Zr2W3TiC6 (space group P4mm) by r2SCAN -> average volume per atom 11 Å³ per atom
NbTaSi3C5 (space group P3m1) by SevenNet-l3i5 (machine-learned potential) -> average volume per atom 12 Å³ per atom
CuHfF6 (space group R-3) by PBEsol+SOC -> net magnetic moment μ 0.1 μB/atom
Co21Ga2B6 (space group Fm-3m), under 2 GPa by MACE-MPA-0 (machine-learned potential) -> average volume per atom 10 Å³ per atom
LaAu6Si2 (space group P4/mmm) by PBEsol -> ΔEf -0.4 eV/atom
Sb2S3, two-dimensional crystal, uniaxial Δa/a0 = +0.8%, with a the shortest lattice vector by PBEsol -> calculated minimum direct band gap 1.200 eV
cotunnite (PbCl2) (space group Pnma), +2.25% shear strain between [010] and [100] by r2SCAN -> wavenumber of the lowest-lying optical phonon at the Brillouin zone centre (negative if imaginary) 24.53 1/cm, relative permittivity εr (electronic contribution, averaged over directions) 4.557, static refractive index n(0) averaged over directions 2.135; vs measured: unstrained PbCl2 (Pnma): electronic permittivity 4.5 (square of refractive index), refractive index 2.199 (298 K)
Ba2TlNbO6 (space group Fm-3m) by PBEsol (remark: doubtful) -> directional harmonic mean hole mass ⟨1/mh*⟩⁻¹ 0.651 m₀
CuAl8 (space group I4/mmm) by HSE06 -> D(E) averaged from about 0.2 eV below to about 0.2 eV above EF 0.286 states/eV per atom
MoP (space group P63/mmc) by PET-OMat-S (machine-learned potential) -> polycrystalline shear modulus in the Voigt-Reuss-Hill approximation 130.0 GPa, Hill-averaged Young's modulus 319.3 GPa, VRH Poisson's ratio 0.228, vL (polycrystal) 7.131 km s⁻¹, vt (polycrystal) 4.233 km s⁻¹, θD from the mean sound velocity 572.0 K; vs measured: MoP (hexagonal WC-type, P-6m2): Debye temperature 573 K (single crystal, calorimetric, specific heat)
Ti3MnFe2 (space group P4/mmm) by r2SCAN (remark: doubtful) -> D(E) averaged from about 0.2 eV below to about 0.2 eV above EF 0.391 states/eV per atom, max. atomic spin moment ms 1.519 μ_B
AgSbSeS (space group R3m) by HSE06 -> density 6.262 g cm⁻³, average nearest-neighbor distance 2.788 Å, lattice parameter a 4.013 Å, c-axis length 19.43 Å, ⟨dNN⟩ (Sb site, 6-fold coordination) 2.818 Å
HgGaCl4 (space group P-1) by GW (G0W0 from r2SCAN) -> calculated energy gap 5.2 eV
LuCoGaO4 (space group Cm), at 12 GPa by PBEsol -> average volume per atom 11 Å³ per atom
NaCuCdS2 (space group P3m1) by HSE06 -> electron effective mass 0.21 m₀
PbZnTe2 (space group I-42d) by r2SCAN -> average volume per atom 37 Å³ per atom
Al5P2As3 (space group I-4m2), at 4 GPa by HSE06 -> average volume per atom 21 Å³ per atom
Pb3Sn3S2Te4 (space group P4mm) by vdW-DF2 (remark: doubtful: it includes the strain energy of another functional's geometry) -> ΔEf -0.4 eV/atom
LaTaN2O (space group P21/c) by PBEsol -> lattice parameter a 5.656 Å, unit-cell parameter b 5.624 Å, c-axis length 8.158 Å, density 9.313 g cm⁻³, average nearest-neighbor distance 2.110 Å, conventional unit cell angle β 90.05 deg
MnNi6In (space group P4/mmm), lattice parameters set to MnPd6In values by PBEsol -> D(E) averaged from about 0.2 eV below to about 0.2 eV above EF 1.183 states/eV per atom, spin polarization around the Fermi energy -44.57 %, max. atomic spin moment ms 3.558 μ_B, MAE (positive for easy axis) 0.033 meV/atom, E_MCA/V (easy axis positive) 0.357 MJ/m³, element-resolved orbital moment for the most magnetic element 0.015 μ_B
Hf6N6TeS2 (space group P-31m) by LDA -> electron effective mass 0.43 m₀
Ir3Au (space group I4/mmm) by MACE-MPA-0 (machine-learned potential) (remark: without LO-TO splitting) -> highest optical phonon frequency at Γ 154 1/cm
SiC (space group Cm) by r2SCAN -> D(E) averaged from about 0.4 eV below to about 0.4 eV above EF 0.163 states/eV per atom
Ag2LiSbTe4 (space group I-42m) by r2SCAN -> bulk elastic modulus 31 GPa